Simulation summary

TiMoSe4 [Cm], ultrathin sheet, 1 layer
functional: rVV10
cleaving energy: 0.48 J m⁻²

SrPtZn [P4/nmm], (100) surface, 4.3 Å film
functional: GAM
DOS near EF (about ±0.2 eV): 0.311 states/eV per atom

YLuTa2O8 [I-4]
functional: MACE-MPA-0 (machine-learned potential)
highest Gamma-point phonon wavenumber of the calculated cell: 787.7 cm^-1

(11-20) Ba2MgAu6Si surface [R-3m], 6.7 Å film
functional: r2SCAN
surface formation energy: 0.61 J m⁻²

iron monoboride (FeB) [Cmcm], rhodium-for-iron substitution, 1 in 12
functional: rMS-RPBEl
DOS near EF (about ±0.4 eV): 0.599 states/eV per atom
degree of spin polarisation around EF: -38.85 %
total spin magnetic moment of the cell: 14.77 Bohr magnetons
largest atomic spin magnetic moment: 1.716 Bohr magnetons

(10-10) YbAuIn surface [P-62m], 6.7 Å film
functional: PBEsol
remark: doubtful
DOS near EF (about ±0.2 eV): 1.397 states/eV per atom

Li2ZrF6 [P-31m]
functional: r2SCAN
average volume per atom: 10.9 Å³ per atom
expt.: volume = 11.09 Å³/atom (diffraction)

Co3NiSiGe [Pmn2_1]
functional: PBEsol
heat of formation: -0.39 eV per atom

1T'-tantalum(IV) telluride, lanthanum-for-tantalum substitution (site 2 of 2), 11.1% La
functional: HSE03
remark: doubtful: the cells may differ in a second way, such as a distortion that only some of them made, so their differences needn't come from the stated change
DOS near EF (about ±0.4 eV): 0.379 states/eV per atom

K7NbAs4 [Pmn2_1], calcium-for-potassium substitution (3-fold site), 1 in 14
functional: HSE06
unit cell dimension a: 10.55 Å
b: 9.343 Å
c-axis length: 8.140 Å
mean dopant-site bond length (CN = 3): 2.940 Å
volumetric strain based on volume per atom: 1.229 %

(100) K5AuCl4 surface [C2/m], 12.9 Å film
functional: HSE12s+SOC
calculated minimum vertical band gap: 3.445 eV

beta-vanadia
functional: r2SCAN+D3(BJ)
average volume per atom: 11.2 Å³ per atom
expt.: V2O5 (Pmmn): volume = 12.65 Å³/atom (diffraction)

Sr2IrRhO8 [C2]
functional: EV93
DOS near EF (about ±0.4 eV): 0.790 states/eV per atom

RbKSn2Bi2 [P3m1], neutral Sn vacancy (site 1 of 2), 24-atom cell, from the pure elements
functional: PET-OMat-S (machine-learned potential)
energy of formation: 1.22 eV

B2 PdCu, magnesium-for-palladium substitution, 25% Mg
functional: PBEsol+SOC
DOS near EF (about ±0.4 eV): 0.335 states/eV per atom

YNi2Sb2, (100) slab, about 9 Å thick (on the ordered crystal's own axes)
functional: r2SCAN
DOS near EF (about ±0.2 eV): 0.520 states/eV per atom

(10-10) Ag3Sn surface [P6_3/mmc], 10.3 Å film
functional: r2SCAN
mean NN distance: 2.880 Å
slab thickness between the outermost nuclei: 8.750 Å
minimum distance between any two atoms: 2.841 Å

Zr3WN6 [Cmc21], Nb substituting for W, 1 in 4
functional: r2SCAN+SOC
remark: doubtful: it includes the strain energy of another functional's geometry
substitution energy: 0.54 eV

RhCu8 [I4/mmm]
functional: v2-sregTM
DOS near EF (about ±0.4 eV): 0.461 states/eV per atom

TaCo2Ni [I-4m2], (100) surface, 5.4 Å film
functional: r2SCAN
remark: doubtful
work function φ: 4.56 eV

NaO3 [Imm2], (010) surface, 10.8 Å film
functional: HSE03
work function φ: 5.73 eV

Ru3Rh3Co [R3m]
functional: MACE-MPA-0 (machine-learned potential)
Hill shear modulus: 161.8 GPa
Hill-averaged Young's modulus: 407.5 GPa
C11: 542.9 GPa
C12: 182.0 GPa
C13: 141.6 GPa
C33: 526.6 GPa

(100) ScCo4Sb2 surface [P4_2/mnm], 3.6 Å film
functional: HSEsol
work function φ: 4.37 eV

Pd3Te8 [R-3], neutral palladium vacancy, 33-atom cell, Pd-rich
functional: HSE06
remark: doubtful: it includes the strain energy of another functional's geometry
energy of formation: 1.63 eV

Mg6ZnAl [C2/m], lithium-for-zinc substitution, 1 in 4
functional: PBEsol
DOS near EF (about ±0.4 eV): 0.391 states/eV per atom

RuPt [R-3m], (10-11) surface, 7.0 Å film
functional: r2SCAN+SOC
work function φ: 5.30 eV

La3RuIn [R3c], lead-for-indium substitution, 1 in 6
functional: PBEsol
DOS near EF (about ±0.4 eV): 0.854 states/eV per atom

(11-20) AgCu4Al3 surface [P3m1], 6.8 Å film
functional: HISS
DOS near EF (about ±0.2 eV): 0.233 states/eV per atom

Y2Ni4ZnAs3 [C222], cobalt-for-nickel substitution (site 2 of 3), 1 in 12
functional: r2SCAN
DOS near EF (about ±0.4 eV): 0.500 states/eV per atom
degree of spin polarisation around EF: -10.54 %
largest atomic spin magnetic moment: 1.430 Bohr magnetons

KCaAs [P4/nmm], neutral potassium interstitial, 24-atom cell
functional: r2SCAN
calculated widest DOS gap near the Fermi level EF: 1.862 eV
calculated energy separation between the highest filled and lowest empty states: 0.000 eV

KNa2Cu3P2 [R-3m], silver-for-copper substitution, 1 in 12
functional: r2SCAN
calculated widest DOS gap near the Fermi level EF: 0.724 eV
calculated energy separation between the highest filled and lowest empty states: 0.724 eV

Pt5Ag3 [Cmmm], neutral platinum vacancy (site 3 of 3), 32-atom cell
functional: r2SCAN
mean outward NN displacement Δr around the defect: -0.033 Å
largest displacement of a host atom: 0.140 Å